DFT results

h-BN-type magnesia by HSE06@PBE => theoretical Eg^dir 4.867 eV; vs lab value: MgO (rock-salt, Fm-3m): band gap = 7.8 eV (approximate)
boron nitride (space group P63/mmc), +2% (0001) biaxial strain by vdW-DF-cx => theoretical Eg^dir 3.304 eV; vs lab value: BN (hexagonal layered, P63/mmc): smallest direct gap = 6.36 eV (film, 300 K, photocurrent excitation spectroscopy)
yttrium niobate (space group P21), -3% (001) biaxial strain by HSE06@PBE => theoretical Eg^dir 4.918 eV; vs lab value: unstrained YNbO4 (C2/c): band gap = 4.1 eV
ordered Ba0.5Ca0.5FCl (space group P4mm), uniaxial [001] strain of +1.6% by GW (G0W0@LDA) => theoretical Eg^dir 7.847 eV
YRbOSe (space group Pmm2), in the RbLaOSe lattice by DFT (PBEsol) => theoretical Eg^dir 0.672 eV
GeSi7 (space group P-4m2), -2% biaxial strain in the (001) plane by PBE0 => theoretical Eg^dir 2.064 eV
MgZn2O3 (magnesium zinc oxide) (space group Cm), Cm ordering, 44% unlike pairs by HSE06@PBE => theoretical Eg^dir 3.436 eV; vs lab value: MgZn2O3 (alloy, P63mc): band gap = 3.99 eV (film, optical transmission)
Al3BN4 (space group Pm), P = 8 GPa by HSE06@PBE => theoretical Eg^dir 5.825 eV
Cu3TeS3Cl (space group R3m), +3% biaxial strain in the (0001) plane, other dimensions held by B3PW91 => theoretical Eg^dir 1.795 eV
Al3Se2S (space group Cm) by r²SCAN+rVV10 => theoretical Eg^dir 1.839 eV
zinc silicon nitride (space group P3m1), P = 1.5 GPa by GW (G0W0@PBE) => theoretical Eg^dir 1.802 eV
LiInBr4 (space group Cmmm) by PBE+D3(BJ) => theoretical Eg^dir 1.508 eV
Zr2Sn3O10 (space group Cmmm) by hybrid DFT (HSE06) => theoretical Eg^dir 3.897 eV
WMoS2Se2 (space group Cm) by PBE+D3(BJ) => theoretical Eg^dir 1.416 eV; vs lab value: WMoS2Se2 (alloy, P63/mmc): optical gap = 1.74 eV (nanostructure, UV-Vis absorbance)
W2SnS5Se, sheet by r²SCAN+rVV10 => theoretical Eg^dir 0.530 eV
Li2ZrMoO6 (lithium zirconium molybdenum oxide) (space group R3) by AM05 => theoretical Eg^dir 3.110 eV
Y2HfTiO7 (space group Cm), -3% biaxial strain in the (010) plane by rSCAN => theoretical Eg^dir 4.667 eV
ordered W0.5Mo0.5O3 (space group Pmn21), +1% (010) biaxial strain by HSE06@PBE => theoretical Eg^dir 4.091 eV
ordered InCl0.5I0.5 (space group Amm2) by hybrid DFT (HSE06) => theoretical Eg^dir 1.747 eV
In5Cl9 (indium chloride) (space group R-3c), +2.4% (0001) biaxial strain by DFT (PBEsol) => theoretical Eg^dir 2.661 eV
CaAl2HfO6 (calcium aluminum hafnium oxide) (space group Imm2), uniaxial [100] strain of +1.2% by DFT (PBEsol) => theoretical Eg^dir 4.101 eV
ordered Na0.5Li0.5TaSe3 (space group R3) by DFT-LDA => theoretical Eg^dir 0.382 eV
ordered Sn1.5Ge0.5SiN4 (space group Pm), +1.5% (010) biaxial strain by PBE0@PBE => theoretical Eg^dir 2.972 eV
MoSSe, sheet, -1% biaxial strain in its plane by PBE0@PBE => theoretical Eg^dir 2.814 eV